Computed values

Be4Se3O (P-43m) by DFT (LDA) => heat of formation -1.14 eV atom⁻¹
MgCdZn2Te2S2 (Cm) by optPBE-vdW => heat of formation -0.75 eV atom⁻¹
tin monotelluride (SnTe) (Pnma), -1% biaxial strain in the (100) plane by DFT (LDA) => N(E) within ~0.2 eV of EF 0.030 states/eV per atom
CaMg3Se4 (Pm-3m) by DFT-PBEsol => incompressibility 61 GPa
3R-NbS2 (R3m), +0.75% shear strain between [11-20] and [1-100] by GFN1-xTB (tight binding) (remark: without LO-TO splitting) => maximum zone-center phonon frequency (no LO-TO splitting) 344 cm^-1; vs experiment: unstrained NbS2 (3-layer polytype, R3m): highest zone-centre phonon 450 cm⁻¹ (Raman spectroscopy)
Ba3CaFe2Se9 (P3m1) by DFT (LDA) (remark: not the ground state) => N(E) within ~0.4 eV of EF 0.772 states/eV per atom, largest local spin magnetic moment μ_spin 2.493 Bohr magnetons
δ-Al3Ni2 (P-3m1), +2.25% shear strain between [0001] and [11-20] by hybrid DFT (HSE06) => N(E) within ~0.2 eV of EF 0.206 states/eV per atom, total energy per atom referenced to zero strain 2.132 meV atom⁻¹, shearing stress 2.290 GPa
AsP3 (R3) by DFT (r2SCAN) => a-axis lattice constant 7.915 Å, cell parameter along the c axis 4.549 Å, crystal density 3.388 g/cm3, average nearest-neighbor distance 2.260 Å
barium titanium sulfide (BaTiS3) (C2/m), on the lattice of BaHfS3 by hybrid DFT (HSE06) => calculated band gap 0.89 eV; vs experiment: unstrained BaTiS3 (hexagonal, P63cm): band gap 0.3 eV (approximate value)
Y3PdZn2 (P-3m1) by hybrid DFT (HSE06) (remark: without LO-TO splitting) => maximum zone-center phonon frequency (no LO-TO splitting) 170 cm^-1
MgZrCd (P4/nmm) by r2SCAN-L (remark: doubtful: it includes the strain energy of another functional's geometry) => heat of formation -0.09 eV atom⁻¹
Hg4S2SeTe (R3m) by DFT-PBEsol => incompressibility 51 GPa
NiAs-type aluminum arsenide, +2.4% biaxial strain in the (0001) plane, other dimensions held by PET-MAD-S 1.6 (machine-learned potential) => total energy per atom referenced to zero strain 12.85 meV atom⁻¹, average in-plane stress (σxx + σyy)/2 (tensile > 0) 4.484 GPa
NbV5 (P-3m1) by DFT (r2SCAN) => N(E) within ~0.2 eV of EF 1.527 states/eV per atom, direction-averaged Drude plasma frequency 5.717 eV, unscreened plasma frequency along c 6.024 eV, bulk resistivity × MFP, directional mean 5.675 10⁻¹⁶ Ω m², resistivity–mean free path product in the basal plane 5.767 10⁻¹⁶ Ω m², out-of-plane (c-axis) ρλ product 5.501 10⁻¹⁶ Ω m²
Zn2Ge2P2SbAs (P1), +1.6% biaxial strain in the (001) plane by DFT (LDA) => calculated band gap 0.15 eV
GdCo2Si2 (I4/mmm) by mBEEF => N(E) within ~0.4 eV of EF 0.426 states/eV per atom, largest local spin magnetic moment μ_spin 6.940 Bohr magnetons